Ba<sub>3</sub>Gd<sub>2</sub>P<sub>4</sub>S<sub>16</sub> (Pbcn)
functional: rVV10
E<sub>f</sub>: -1.24 eV/atom

KV2O4(IO3)3 (Ima2), on the r2SCAN structure
functional: PBEsol with its own U and V
calculated E<sub>g</sub>: 2.66 eV

Mn<sub>5</sub>Si<sub>3</sub>O<sub>12</sub> (Ia-3d)
functional: rVV10
bulk modulus B: 141 GPa
experiment: bulk modulus = 151.6 GPa (garnet, single crystal, K0' = 6.4, high-pressure X-ray diffraction)

DyFeO3 (Pnma)
functional: r2SCAN0
E<sub>f</sub>: -3.06 eV/atom
experiment: formation enthalpy = -1370 kJ/mol (298.15 K, solid-state electrochemical cells and DSC)

Heusler Co<sub>2</sub>VGa
functional: HSE06
spin contribution to the Co magnetic moment: 1.75 μB
spin contribution to the V magnetic moment: 1.10 μB

cubic Laves phase ZrCo<sub>2</sub>
functional: rVV10
average volume per atom: 13.9 Å³ per atom
experiment: volume = 13.89 Å³/atom (diffraction)

vanadium aluminum carbide MAX phase (P6<sub>3</sub>/mmc)
functional: PBEsol
bulk modulus B: 184 GPa
experiment: bulk modulus = 201 GPa (MAX phase)

Cu3Au-type CrPt<sub>3</sub>
functional: HSE06
remark: in its own antiferromagnetic order
magnetic moment: 0.00 μ_B/atom
experiment: saturation moment per atom = 0.545 μB (Cu3Au type, 0 K, ordered state)